delta′-NbN in P63/mmc / PBEsol / Debye temperature from elastic wave velocities: 753.5 K; vs experiment: NbN (hexagonal epsilon-NbN, P63/mmc): Debye temperature = 738 K (ceramic, 300 K, from elastic constants, ultrasonic interferometry)
SrMgAuSiGe in No. 20 / r²SCAN+SOC / ΔE<sub>f</sub>: -0.57 eV/atom